compound, space group, case, expt., functional, remark, result
Cl3Cs2I3Sn2, Pmmm, -, -, PET-OMAD-S+D3(BJ) (machine-learned potential), -, lowest Γ-point phonon frequency excluding acoustic modes (imaginary reported as negative) -96.18 cm-1
IrPtSi2, Pmn21, -, -, GGA-PBE, -, lowest Γ-point phonon frequency excluding acoustic modes (imaginary reported as negative) 58.46 cm-1
lead aluminum zirconium oxide (PbAl2ZrO6), P4/mmm, -, -, SevenNet-0+D3(BJ) (machine-learned potential), -, lowest Γ-point phonon frequency excluding acoustic modes (imaginary reported as negative) -220.5 cm-1
YLuO3, P3m1, on the lattice of LaLuO3, -, GGA-PBEsol, -, lowest Γ-point phonon frequency excluding acoustic modes (imaginary reported as negative) 102.0 cm-1
lutetium gallium aluminum oxide (LuGa2AlO6), Cm, -, -, MACE-MPA-0 (machine-learned potential), -, lowest Γ-point phonon frequency excluding acoustic modes (imaginary reported as negative) 71.56 cm-1
monoclinic InSe, C2/m, "+2.25% biaxial strain in the (010) plane, other dimensions held", -, PBE+D3, doubtful: it relaxed to a cell whose proportions differ from the given one's by over 8%, lowest Γ-point phonon frequency excluding acoustic modes (imaginary reported as negative) 59.10 cm-1
platinum palladium germanide (PtPd3Ge4), Pm, -, -, PET-OMat-S (machine-learned potential), -, lowest Γ-point phonon frequency excluding acoustic modes (imaginary reported as negative) 69.13 cm-1
TiW2NbSi4, Pmm2, -, -, PET-MAD-S 1.6 (machine-learned potential), doubtful: it relaxed to a cell whose proportions differ from the given one's by over 8%, lowest Γ-point phonon frequency excluding acoustic modes (imaginary reported as negative) 112.2 cm-1
chalcopyrite AgAlSe2, I-42d, -, -, PBE+D4, -, lowest Γ-point phonon frequency excluding acoustic modes (imaginary reported as negative) 16.05 cm-1
magnesium tin oxide (MgSn3O4), P4mm, -, -, rVV10, -, lowest Γ-point phonon frequency excluding acoustic modes (imaginary reported as negative) 32.74 cm-1
O5SbTa, Pmc21, -, -, MACE-MPA-0+D3(BJ) (machine-learned potential), doubtful, lowest Γ-point phonon frequency excluding acoustic modes (imaginary reported as negative) 33.75 cm-1
hafnium zirconium oxide (HfZrO4), Cmmm, "uniaxial ε_[100] = +3%, ε⊥ = 0", -, GGA-PBEsol, -, lowest Γ-point phonon frequency excluding acoustic modes (imaginary reported as negative) 104.1 cm-1; mean clamped-ion dielectric constant 4.930; direction-averaged n(0) 2.220
indium sulfide (InS), -, free-standing 2D crystal, -, GGA-PBE, -, lowest Γ-point phonon frequency excluding acoustic modes (imaginary reported as negative) 43.69 cm-1
hexagonal Cl3CsMg, P63/mmc, -2.4% (0001) biaxial strain, -, GGA-PBE, -, lowest Γ-point phonon frequency excluding acoustic modes (imaginary reported as negative) 32.99 cm-1; mean clamped-ion dielectric constant 2.708
Ga5PAs4, Cm, -, -, MACE-MPA-0 (machine-learned potential), -, lowest Γ-point phonon frequency excluding acoustic modes (imaginary reported as negative) 72.22 cm-1
BiI6Sb, -, free-standing 2D crystal, -, DFT-LDA, -, lowest Γ-point phonon frequency excluding acoustic modes (imaginary reported as negative) 29.44 cm-1
Mo-Rh compound MoRh, R-3m, +2% (0001) biaxial strain, -, PET-OMAD-S (machine-learned potential), -, lowest Γ-point phonon frequency excluding acoustic modes (imaginary reported as negative) 109.1 cm-1
actinium nitride (AcN), P63mc, -0.75% (0001) biaxial strain, -, r²SCAN, -, lowest Γ-point phonon frequency excluding acoustic modes (imaginary reported as negative) 61.57 cm-1
Bi-Au-Ni-Sn compound BiAuNiSn, P3m1, -, -, GGA-PBE, -, lowest Γ-point phonon frequency excluding acoustic modes (imaginary reported as negative) 71.33 cm-1
diamond (C), -, +3% axial strain in the [001] direction, "unstrained C (Fd-3m): electronic permittivity = 5.7; unstrained C (diamond, Fd-3m): refractive index = 2.42 (average index); unstrained C (graphite, P63/mmc): size of the birefringence = 0.5 (single crystal)", GGA-PBEsol, -, lowest Γ-point phonon frequency excluding acoustic modes (imaginary reported as negative) 1259 cm-1; mean clamped-ion dielectric constant 5.843; direction-averaged n(0) 2.417; Δn (ne − no) 0.076
AgAu2Sn, F-43m, -, -, MACE-MPA-0 (machine-learned potential), -, lowest Γ-point phonon frequency excluding acoustic modes (imaginary reported as negative) 72.98 cm-1
lead selenide (PbSe), -, free-standing 2D crystal, -, r²SCAN, -, lowest Γ-point phonon frequency excluding acoustic modes (imaginary reported as negative) 23.20 cm-1
barium lead zirconium oxide (Ba4PbZr5O15), Cmmm, -, -, MACE-MPA-0 (machine-learned potential), -, lowest Γ-point phonon frequency excluding acoustic modes (imaginary reported as negative) -98.72 cm-1
yttrium scandium nitride (YSc2N3), Immm, -, -, SevenNet-l3i5 (machine-learned potential), -, lowest Γ-point phonon frequency excluding acoustic modes (imaginary reported as negative) 180.4 cm-1